r2SCAN meta-GGA predicts that monoclinic Hf2TiNi2Pd2As4 [Pm] has an electrons per atom (filled shells, Pd 4d) of 9.2, a band centre from the Fermi level (filled shells, Pd 4d) of -3.76 eV, an electrons per atom (filled shells, As 4s) of 1.5, a band centre from the Fermi level (filled shells, As 4s) of -12.24 eV, an electrons per atom (filled shells, As 4p) of 3.8 and a band centre from the Fermi level (filled shells, As 4p) of -4.39 eV. r2SCAN+rVV10 gives monoclinic In2SnSe4 [C2/m] an electrons per atom (filled shells, In 5s) of 1.0, a band centre from the Fermi level (filled shells, In 5s) of -6.50 eV, an electrons per atom (filled shells, In 5p) of 1.6, an electrons per atom (filled shells, Sn 5s) of 1.9, a band centre from the Fermi level (filled shells, Sn 5s) of -6.06 eV and an electrons per atom (filled shells, Sn 5p) of 1.7. r2SCAN meta-GGA gives monoclinic BaTiO3 [C2/m] an energy of formation of -3.3 eV/atom. Experiment gives BaTiO3 (P4mm) a formation enthalpy of -1660 kJ/mol (298 K, Barin's thermochemical tables). r2SCAN meta-GGA gives hexagonal PdPtSi [P-62m] an electrons per atom (filled shells, Pd 4d) of 9.3, a band centre from the Fermi level (filled shells, Pd 4d) of -3.28 eV, an electrons per atom (filled shells, Pt 5d) of 9.0, a band centre from the Fermi level (filled shells, Pt 5d) of -4.28 eV, an electrons per atom (filled shells, Si 3p) of 2.8 and a band centre from the Fermi level (filled shells, Si 3p) of -4.85 eV. r2SCAN+rVV10 predicts that trigonal BaLaPd2Sb2 [P-3m1] has an energy of formation of -1.2 eV/atom. HSE06 hybrid DFT predicts that Ti(SO3)2 [P21/c] has a calculated band gap of 3.2 eV. r2SCAN meta-GGA gives tetragonal Y2RuPtC [P4/mmm] a field gradient Vzz (Y) of -13.6 ×10²¹ V/m², a field gradient's asymmetry (Y) of 0.49, a field gradient Vzz (Ru) of -33.0 ×10²¹ V/m², a field gradient's asymmetry (Ru) of 0.00, a quadrupole coupling size (Ru) of 367 MHz and a highest NQR line (Ru) of 110 MHz. r2SCAN meta-GGA predicts that hexagonal LaNi4Ga6 [P-6m2] has an elastic constant (C11) of 192 GPa, an elastic constant (C12) of 93.4 GPa, an elastic constant (C13) of 88.3 GPa, an elastic constant (C33) of 203 GPa and an elastic constant (C44) of 57.1 GPa. r2SCAN meta-GGA predicts that tetragonal CdBeSe2 [P-4m2] has a mean electron mass of 0.18 m_e. r2SCAN meta-GGA gives tetragonal Ti4AuZn [P4/mmm] (remark: metallic, and in good metals electrons carry most of the heat) a bulk over shear modulus of 2.16, a longitudinal sound speed of 5.34 km/s, a transverse sound speed of 2.85 km/s, a mean sound speed of 3.19 km/s, a Debye temperature of 373 K and a minimum lattice thermal conductivity of 0.95 W/(m K). r2SCAN+rVV10 predicts that monoclinic CeSb3S6 [P21/m] has a mean electron mass of 0.59 m_e. r2SCAN+U+rVV10 predicts that triclinic KAg2MnCl8 [P-1] has an energy above hull of 57 meV/atom and a density of 3.36 g/cm³. r2SCAN meta-GGA predicts that tetragonal AgAu2Al2 [P4/mbm] has an electrons per atom (filled shells, Ag 4d) of 9.8, a band centre from the Fermi level (filled shells, Ag 4d) of -5.12 eV, an electrons per atom (filled shells, Au 5d) of 9.6, a band centre from the Fermi level (filled shells, Au 5d) of -6.15 eV, an electrons per atom (filled shells, Al 3p) of 2.4 and a band centre from the Fermi level (filled shells, Al 3p) of -4.71 eV. r2SCAN meta-GGA gives orthorhombic ThOs2B2 [Fddd] an interband ε2 (0.5 eV) of 29, an interband ε2 (0.75 eV) of 18, an interband ε2 (1 eV) of 16, an interband ε2 (1.25 eV) of 17, an interband ε2 (1.5 eV) of 20 and an interband ε2 (2 eV) of 25. r2SCAN meta-GGA gives orthorhombic MoB2O6 [Ibam] an elastic constant (C11) of 129 GPa, an elastic constant (C12) of 6.2 GPa, an elastic constant (C13) of 10.2 GPa, an elastic constant (C22) of 126 GPa, an elastic constant (C23) of 55.3 GPa and an elastic constant (C33) of 188 GPa. r2SCAN meta-GGA gives orthorhombic Sr2PdPtAl4 [Amm2] an absorption of a small sphere in water (400 to 700 nm) of 28 μm²/μm³ and an absorption of a small sphere in water (700 to 1350 nm) of 6.7 μm²/μm³. r2SCAN meta-GGA gives orthorhombic ZrRuB4 [Cmmm] a mean Bader basin volume (Zr) of 11.8 Å³, a mean Bader basin volume (Ru) of 13.4 Å³ and a mean Bader basin volume (B) of 8.0 Å³. r2SCAN meta-GGA gives monoclinic Sc8Co2Ru [C2/m] an elastic constant (C44) of 21.1 GPa, an elastic constant (C55) of 28.2 GPa, an elastic constant (C66) of 26.2 GPa, an elastic constant (C15) of -1.9 GPa, an elastic constant (C25) of 4.5 GPa and an elastic constant (C35) of -7.5 GPa. r2SCAN meta-GGA gives LiCa2InO4 [P2/m] an electrons per atom (filled shells, In 5s) of 0.7, a band centre from the valence band top (filled shells, In 5s) of -4.52 eV, an electrons per atom (filled shells, In 5p) of 0.8, a band centre from the valence band top (filled shells, In 5p) of -2.63 eV, an electrons per atom (filled shells, O 2p) of 5.2 and a band centre from the valence band top (filled shells, O 2p) of -1.40 eV. r2SCAN meta-GGA predicts that NiAuBi3 [C2/m] has a mean Bader basin volume (Ni) of 13.7 Å³, a mean Bader basin volume (Au) of 25.9 Å³ and a mean Bader basin volume (Bi) of 27.5 Å³. r2SCAN+U shifted to the HSE06 gap predicts that triclinic Cr2NbV3(PO4)6 [P1] has a refractive index at 589 nm (at 65° from b) of 1.84, a refractive index at 589 nm (at 11° from c) of 1.87 and a refractive index at 589 nm (at 28° from b) of 1.94. r2SCAN+rVV10 gives Zn2MnTe3 [P3m1] a mean Bader basin volume (Zn) of 17.0 Å³, a mean Bader basin volume (Mn) of 16.9 Å³ and a mean Bader basin volume (Te) of 41.1 Å³. r2SCAN+rVV10 gives tetragonal BaMnBiF [P4/nmm] a net moment of 0.0 μB/atom. r2SCAN with spin–orbit coupling predicts that rhombohedral KYSe2 [R-3m] has a r2SCAN gap with the coupling of 2.18 eV.